Computed values

- LiPa8S17 (lithium protactinium sulfide) (C2/m): r2SCAN meta-GGA volume 22 Å³ per atom
- Sc2InPuO8 (Cmmm): r2SCAN+U volume 13 Å³ per atom
- NbCuGe (niobium copper germanide) (Pnma): r2SCAN meta-GGA volume 15 Å³ per atom
- In3ZrF7 (indium zirconium fluoride) (P1): r2SCAN+rVV10 volume 18 Å³ per atom
- RbMgHgBr5 (rubidium magnesium mercury bromide) (C2/c): r2SCAN+rVV10 volume 32 Å³ per atom
- AlTiV2O6 (R3): r2SCAN+U volume 10 Å³ per atom
- C9H11BrN2O3 (P-1): r2SCAN+rVV10 volume 10 Å³ per atom
- Fr6BaF8 (francium barium fluoride) (Fm-3m): r2SCAN meta-GGA volume 31 Å³ per atom
- CoPd3 (R-3m): r2SCAN meta-GGA volume 14 Å³ per atom
- CaMgSi (calcium magnesium silicide) (P21/m): r2SCAN meta-GGA volume 23 Å³ per atom [experimental value: CaMgSi (Pnma): volume 22.68 Å³/atom (100 K, diffraction)]
- ScCrRh4Ga2 (P4/mmm): r2SCAN meta-GGA volume 14 Å³ per atom
- BiInSn2Te4 (bismuth indium tin telluride) (I-4m2): r2SCAN+rVV10 volume 32 Å³ per atom